DFT results

Crystal & Symmetry & Case & Functional & Remark & Result & lab value \\
\hline
W3O8 & Cmmm & - & DFT (r2SCAN) & - & magnetic moment 0.00 Bohr magnetons per atom & - \\
Sr2MgP2 & Ibam, orthorhombic & - & LAK & - & volume 26.7 Å³ per atom & - \\
Hf5Pt3C & P6_3/mcm, hexagonal & - & DFT (r2SCAN) & - & volume 17.2 Å³ per atom & - \\
delta-TiCu & - & - & DFT (PBE) & - & volume 14.3 Å³ per atom & volume 14.08 Å³/atom (diffraction) \\
KBiF6 & I4/m, tetragonal & - & PBE0 & - & volume 25.3 Å³ per atom & KBiF6 (P-4c2): volume 17.33 Å³/atom (diffraction) \\
NiMnAl2O6 & R3, rhombohedral & compare: mixture & PBEsol against the same mixture & - & PBEsol decomposition energy ΔE_decomp (compound minus competing-phase mixture) 44 meV/atom & - \\
BaZn5 & Cmcm & no spin & DFT (r2SCAN) & - & enthalpy of formation -0.26 eV/atom & - \\
CsTaCl6 & C2/c, monoclinic & - & r²SCAN+rVV10 & - & volume 28.1 Å³ per atom & - \\
LiFeTiO4 & P2_12_12_1, orthorhombic & - & r²SCAN+U & - & theoretical Eg 2.40 eV & - \\
FeRe2O8 & R-3, rhombohedral & - & r²SCAN+U & - & enthalpy of formation -1.81 eV/atom & - \\
Np2Pu3Nb2O12 & C2/m & - & DFT (r2SCAN) & - & volume 14.4 Å³ per atom & - \\
PbBiO2I & Pnma & - & hybrid DFT (HSE06) & - & theoretical smallest valence-to-conduction band separation at the same k-point 2.96 eV & - \\
RbMnBe3As3 & P4mm, tetragonal & - & r²SCAN+rVV10 & - & maximum magnetic moment on an individual atom 3.72 μ_B; saturation magnetic polarisation Js 0.00 T; FM stabilisation energy against the most favourable competing order -450.4 meV per magnetic atom & - \\
antiperovskite Eu3PbO & - & - & DFT (r2SCAN) & - & magnetic moment 4.20 Bohr magnetons per atom & - \\
α-P4S5 & - & - & r²SCAN+D4 & - & magnetic moment 0.00 Bohr magnetons per atom & - \\
Ba2CrMoF6 & I4/mmm & - & DFT (PBE) & - & volume 19.1 Å³ per atom & - \\
Fe2O(AsO4) & C2/c, monoclinic & - & a study of an altermagnet's splitting in HSE06 (with r²SCAN+U's k-mesh correction) & from a coarse k-mesh & HSE06-calculated average altermagnetic (AM) splitting of opposite-spin bands 0.135 eV & - \\
MgZr2N2Cl4 & P-3m1 & - & G0W0 from r²SCAN, before the exciton & - & theoretical fundamental gap from G0W0 without electron–hole interaction 3.26 eV & - \\
HgPdV2S4 & C2/m, monoclinic & - & DFT (PBEsol) & - & magnetic moment 0.00 Bohr magnetons per atom & - \\
Cs2TlLuF6 & P2_1/c, monoclinic & - & DFT (r2SCAN) & - & magnetic moment 0.00 Bohr magnetons per atom & - \\
Tl2VO3 & I4mm, tetragonal & - & r²SCAN+rVV10 & - & enthalpy of formation -1.68 eV/atom & - \\
RbPaS3 & Cmcm & - & DFT (r2SCAN) & - & magnetic moment 0.00 Bohr magnetons per atom & - \\
V2Si2O7 & C2/m, monoclinic & - & DFT (r2SCAN) & - & volume 10.6 Å³ per atom & - \\
AuUO4 & P2_1/c, monoclinic & - & DFT (r2SCAN) & - & magnetic moment 0.00 Bohr magnetons per atom & - \\